Q: What does WC give for a neutral Ta-on-W antisite in Ta3WN4 (space group P-6m2) (32-atom cell)?
A: The density of states N(E) averaged over approximately EF ± 0.4 eV is 0.220 states/eV per atom.

Task: estimate the r2SCAN meta-GGA result for the rhombohedral indium copper oxide InCu₃O₂ (0001) surface (space group R3̄m) (9.7 Å thin film).
Answer: surface formation energy 0.18 J/m2

Q: What does DFT (PBE) give for the orthorhombic lithium silver fluoride LiAgF₂ (100) surface (space group Pmn2₁) (9.4 Å thin film)?
A: The average nearest-neighbour interatomic distance is 1.955 angstrom, the geometric slab thickness excluding atomic radii is 7.966 angstrom and the shortest interatomic contact is 1.809 angstrom.

Task: estimate the DFT (PBE) result for β-Sn3N4 (space group P63/m).
Answer: a 8.941 angstrom and lattice constant c 3.472 angstrom

Q: What does DFT-LDA give for Nb6C2N (space group P312) (remark: doubtful: it includes the strain energy of another functional's geometry)?
A: The enthalpy of mixing ΔH_mix from the P3̄1m end members Nb₂N and Nb₂C is -12.43 meV atom⁻¹.

Task: estimate the AM05 result for monoclinic iridium telluride IrTe₂ (space group C2/m) (remark: doubtful: it includes the strain energy of another functional's geometry).
Answer: heat of formation -0.23 eV atom⁻¹

Task: estimate the DFT (PBE) result for the rhombohedral ordered SnSe₀.₅Te₀.₅ (112̄0) surface (space group R3̄m) (8.6 Å thin film).
Answer: ionisation energy 4.43 eV

Q: What does WC give for the (100) surface of CaCoNiAs2 (space group I-4m2) (6.0 Å film)?
A: The calculated band gap is 0.00 eV.

Task: estimate the DFT (PBE) result for tetragonal BaNi2As2 (space group I4/mmm).
Answer: a 4.152 angstrom, lattice constant c 11.90 angstrom, theoretical density 6.552 g/cm³, average nearest-neighbour interatomic distance 2.586 angstrom and shortest interatomic contact 2.367 angstrom
Experiment gives BaNi2As2 (I4/mmm) a = 4.144, c = 11.656 Å (single crystal, 250 K, single-crystal X-ray diffraction).

Q: What does DFT (PBE) give for HgTe (space group F-43m)?
A: The a is 6.665 angstrom, the theoretical density is 7.363 g/cm³, the average nearest-neighbour interatomic distance is 2.886 angstrom and the average distance from Te to its 4 nearest neighbors is 2.886 angstrom.
Experiment gives it a = 6.461 Å (zinc-blende) and a density of 8.04 g/cm³ (coloradoite, average value).

Q: What does AM05 give for an ultrathin sheet of monoclinic tungsten molybdenum sulfide W₂MoS₆ (space group Cm) (2-layer slab) (remark: doubtful)?
A: The ionisation energy is 5.43 eV.

Task: estimate the SevenNet-0 (machine-learned potential) result for trigonal cadmium zinc oxide CdZn₅O₆ (space group P3m1).
Answer: Voigt–Reuss–Hill shear modulus 32.79 GPa, Hill Young's modulus EH 90.40 GPa, single-crystal elastic constant C11 166.6 GPa, single-crystal elastic constant C12 102.4 GPa, single-crystal elastic constant C13 93.62 GPa and single-crystal elastic constant C33 204.4 GPa